Computed values

* RbCdScS3 in P21/m: r2SCAN+rVV10 electric field gradient (EFG) Vzz at rubidium nuclei 1.94 ×10²¹ V/m², EFG asymmetry parameter η at the Rb site 0.92, size of the Rb NMR quadrupolar coupling CQ 6.28 MHz, highest-frequency Rb NQR line 3.56 MHz, electric field gradient (EFG) Vzz at cadmium nuclei -5.49 ×10²¹ V/m², EFG asymmetry parameter η at the Cd site 0.80
* CrMoV2 in P4/mmm: r2SCAN meta-GGA ε2^inter(3 eV) 26, ε2^inter(5 eV) 12
* C13H19N3S2 in P-1: r2SCAN+rVV10 shifted to the HSE06 gap static refractive index n(0) 1.96, ε∞ 3.84, real refractive index (589 nm) 2.23, double refraction at long wavelengths 0.812, Δn at 589 nm 1.375, threshold energy for direct absorption of 1 per micrometer 2.72 eV
* C7H11ClN2O2S in P-1: r2SCAN+rVV10 shifted to the HSE06 gap threshold energy for direct absorption of 1 per micrometer 4.34 eV, theoretical optical absorption onset relative to Eg 0.03 eV, threshold energy for direct absorption of 10 per micrometer 4.39 eV, 589 nm absorption coefficient due to k-conserving transitions 0.00 per μm, ideal solar cell efficiency η (thickness L = 0.5 μm, direct absorption) 0.0 %
* C20H16Cu2N4O21V8 in P-1: r2SCAN+rVV10 shear modulus G 14.0 GPa, Young modulus 34.8 GPa, negative ratio of transverse to axial strain 0.24, theoretical density 2.46 g/cm^3, bulk modulus 18.8 GPa, universal anisotropy index A^U 2.6
* B6Nb2Zr in P6/mmm: r2SCAN meta-GGA spectral width of the hyperbolic regime 0.00 eV, mean imaginary part of the interband dielectric function from 800 to 2500 nm 31
* triclinic FeVO4 in P-1: HSE06 hybrid DFT magnitude of the largest Fe magnetic moment within atomic spheres 4.03 Bohr magnetons, magnitude of the largest O magnetic moment within atomic spheres 0.10 Bohr magnetons; vs lab value: ordered moment = 4.51 μB (for Fe, the largest of three sites, along the ellipse's major axis, at 2 K, by neutron diffraction)
* MnRuSnTa in F-43m: r2SCAN meta-GGA net magnetization 0.00 μB per atom